Simulation summary

| Compound | Symmetry | System | Theory | Remark | Result | measured |
|---|---|---|---|---|---|---|
| Sc6BC | P2/m | - | r2SCAN | - | volume per atom 21 Å3/atom | - |
| YHfPt<sub>2</sub> | P4/mmm | - | PBEsol | - | single-crystal elastic constant C13 116.6 GPa; single-crystal elastic constant C33 207.5 GPa; single-crystal elastic constant C44 34.35 GPa; Poisson's ratio from the Hill-averaged bulk and shear moduli 0.373; polycrystalline longitudinal elastic wave velocity v<sub>l</sub> 3.733 km/s; v<sub>t</sub> (polycrystal) 1.681 km/s | - |
| PN<sub>2</sub>Cl<sub>5</sub> | P1 | - | r2SCAN+D3(BJ) | doubtful | directionally averaged hole effective mass (harmonic mean) 5.075 m_e | - |
| rock-salt SrO | - | (110) plane strained biaxially by +2% | optB86b-vdW | - | directionally averaged hole effective mass (harmonic mean) 0.913 m_e | - |
| Mn2Ag2AsS6 | C2/c | - | PBEsol | - | formation energy -0.3 eV atom⁻¹ | - |
| MnPt2Ni3 | Pmmm | at 4 GPa | MS2 | - | net magnetic moment μ 1.2 Bohr magnetons per atom | - |
| VWSiC<sub>3</sub> | P3m1 | - | mBEEF | - | formation energy 0.2 eV atom⁻¹ | - |
| Ca<sub>2</sub>BiTaO<sub>6</sub> | Amm2 | - | r2SCAN | - | formation energy -2.6 eV atom⁻¹ | - |
| K<sub>2</sub>PdF<sub>3</sub>I | Amm2 | - | HSE06 | - | calculated E<sub>gap</sub> 1.7 eV | - |
| Zr5N4 | I4/m | - | MACE-MPA-0 (machine-learned potential) | - | VRH shear modulus G 113.1 GPa; polycrystalline Young's modulus (Hill) 284.8 GPa; single-crystal elastic constant C11 338.2 GPa; single-crystal elastic constant C12 113.4 GPa; single-crystal elastic constant C13 118.4 GPa; single-crystal elastic constant C33 402.7 GPa | - |
| WAlO<sub>4</sub> | C2/m | (100) plane strained biaxially by +2% | HSE06 | - | volume per atom 10 Å3/atom | unstrained WAlO4 (C2/m): volume = 9.78 Å³/atom (diffraction) |
| BaSi<sub>7</sub>P<sub>10</sub> | P1 | under biaxial strain of +1.6% in the (001) plane, other dimensions fixed | r2SCAN | - | strain energy 4.918 meV per atom; average of the two in-plane principal stresses (tension taken as positive) 2.376 GPa | - |